Calculated properties

Q: What does r²SCAN give for KOsO3 (space group R-3)?
A: The largest atomic moment is 1.15 μB and the magnetisation is 0.00 T.

Task: estimate the r2SCAN+U result for MnAlO3 (space group #2).
Answer: largest atomic moment 3.28 μB, magnetisation 0.00 T and lead of parallel spins over the best other order -40 meV per magnetic atom

Q: What does r2SCAN+rVV10 give for TiV2Cl6 (space group C2/m)?
A: The largest atomic moment is 2.41 μB, the magnetisation is 0.00 T and the lead of parallel spins over the best other order is -68 meV per magnetic atom.

In experiments on MnO (rhombohedrally distorted rocksalt, antiferromagnetic, Fm-3m), the ordered moment is 4.55 μB (for Mn, 7.7 K, neutron powder diffraction).
Q: What does r2SCAN+U give for MnO (manganese monoxide) (space group #59)?
A: The largest atomic moment is 3.97 μB, the magnetisation is 0.00 T and the lead of parallel spins over the best other order is -148 meV per magnetic atom.